Computed values

formula & space group & functional & remark & result & experimental value \\
\hline
lithium metathiogermanate & Cmc2$_{1}$ & HSE06 & - & calculated smallest direct gap 3.77 eV & - \\
Y$_{2}$ZrO$_{5}$ & Cmc2$_{1}$ & HSE06 & - & calculated smallest direct gap 6.16 eV & - \\
Mg3SeS2 & P-3m1 & HSE06 & - & calculated smallest direct gap 3.93 eV & - \\
ordered In$_{1.5}$Ga$_{0.5}$O$_{3}$ & R$\bar{3}$ & HSE06 & - & calculated smallest direct gap 3.14 eV; calculated E$_{g}$^SOC 3.06 eV & - \\
AgMg$_{2}$GaSe$_{4}$ & Pmn2$_{1}$ & HSE06 & - & calculated smallest direct gap 2.56 eV & - \\
wadeite-type Rb$_{2}$HfSi$_{3}$O$_{9}$ & - & HSE06 & - & calculated smallest direct gap 6.82 eV; calculated E$_{g}$^SOC 6.57 eV; D$_{calc}$ 4.31 g cm⁻³; decomposition energy (negative if stable) -38 meV per atom & - \\
Sb(TeO$_{3}$)Cl & Pnma & HSE06 & - & calculated smallest direct gap 4.56 eV & - \\
CdGaPS & R3m & HSE06+D3 & - & calculated smallest direct gap 2.33 eV; D$_{calc}$ 4.67 g cm⁻³; decomposition energy (negative if stable) 37 meV per atom & - \\
AlV$_{2}$O$_{6}$ & P2$_{1}$ & r²SCAN+U & - & calculated smallest direct gap 1.17 eV & - \\
SrP & P-62m & HSE06 & - & calculated smallest direct gap 1.84 eV & - \\
AuIn$_{3}$O$_{6}$ & P$\bar{1}$ & HSE06 & - & calculated smallest direct gap 2.99 eV; calculated E$_{g}$^SOC 2.62 eV; D$_{calc}$ 8.62 g cm⁻³; decomposition energy (negative if stable) 52 meV per atom & - \\
MnVO$_{4}$ & Imma & HSE06 & - & calculated smallest direct gap 2.67 eV & - \\
palmierite-type strontium orthovanadate & - & PBE0 & - & calculated smallest direct gap 6.36 eV; D$_{calc}$ 4.47 g cm⁻³; decomposition energy (negative if stable) -70 meV per atom & band gap = 3.45 eV (powder, 295 K, UV-visible diffuse reflectance) \\
CdSiP2 & I-42d & HSE06 & - & calculated smallest direct gap 1.98 eV; calculated E$_{g}$^SOC 1.97 eV & smallest direct gap = 2.65 eV (chalcopyrite, 293 K, thermoreflectance), band gap = 2.2 eV \\
MgSb$_{4}$Se$_{7}$ & P$\bar{3}$m1 & HSE06 & - & calculated smallest direct gap 0.51 eV & - \\
MgBeSn2P4 & I-4 & HSE06 & - & calculated smallest direct gap 1.96 eV; D$_{calc}$ 3.69 g cm⁻³; decomposition energy (negative if stable) 36 meV per atom & - \\
Ag$_{2}$BeSiS$_{4}$ & I$\bar{4}$ & HSE06 & - & calculated smallest direct gap 3.56 eV & - \\
anticotunnite caesium selenide & - & HSE06+D3 & - & calculated smallest direct gap 3.05 eV; D$_{calc}$ 4.64 g cm⁻³; decomposition energy (negative if stable) -173 meV per atom & Cs2Se (phase not stated): density = 4.39 g/cm³ (pycnometric) \\
melilite-type Er$_{2}$Be$_{2}$GeO$_{7}$ & - & r²SCANh & 4f levels left out & calculated smallest direct gap 6.18 eV; calculated E$_{g}$^SOC 6.15 eV & - \\
Gd$_{2}$SiI$_{2}$ & P$\bar{3}$m1 & HSE06 & - & calculated smallest direct gap 0.49 eV & - \\
MgMo3S4 & P-1 & HSE06 & - & calculated smallest direct gap 2.00 eV & - \\
MgTeO$_{4}$ & P2$_{1}$/c & HSE06 & - & calculated smallest direct gap 3.35 eV & - \\
K$_{2}$TeOF$_{4}$ & Cmcm & HSE06 & - & calculated smallest direct gap 6.55 eV & - \\
LiSrLaF$_{6}$ & P$\bar{6}$ & HSE06 & - & calculated smallest direct gap 9.47 eV; D$_{calc}$ 4.63 g cm⁻³; decomposition energy (negative if stable) 49 meV per atom & - \\
NaBC & P6$_{3}$/mmc & HSE06 & - & calculated smallest direct gap 1.97 eV & - \\
Sr3Sb2Te2S4 & R-3m & HSE06 & - & calculated smallest direct gap 1.27 eV & - \\
Ca2CdSe3 & Cc & HSE06 & - & calculated smallest direct gap 3.27 eV & - \\
tungsten diselenide & R3m & HSE06+D3 & - & calculated smallest direct gap 2.26 eV; calculated E$_{g}$^SOC 1.09 eV; D$_{calc}$ 9.97 g cm⁻³; decomposition energy (negative if stable) -634 meV per atom & WSe2 (P63/mmc): smallest direct gap = 1.69 eV (0 K, reflectance of the A exciton), density = 9.2 g/cm³; WSe2 (layer-type, P63/mmc): band gap = 1.2 eV \\
Ba$_{2}$OTe & P4/nmm & HSE06+D3 & - & calculated smallest direct gap 2.53 eV; D$_{calc}$ 5.71 g cm⁻³; decomposition energy (negative if stable) -42 meV per atom & optical gap = 2.93 eV (for light polarised perpendicular to c, at an unstated temperature, by optical absorption, on a thin flake of a single crystal) \\
delafossite YCuO$_{2}$ & R$\bar{3}$m & HSE06 & - & calculated smallest direct gap 4.02 eV; calculated E$_{g}$^SOC 3.90 eV & YCuO2 (phase not stated): optical gap = 3.5 eV \\
scheelite-type calcium selenate & - & HSE06+D3 & - & calculated smallest direct gap 6.08 eV; calculated E$_{g}$^SOC 6.03 eV; D$_{calc}$ 4.19 g cm⁻³; decomposition energy (negative if stable) -113 meV per atom & density = 3.93 g/cm³ (tetragonal) \\
HfSnSe$_{3}$ & Pnma & HSE06 & - & calculated smallest direct gap 1.35 eV & - \\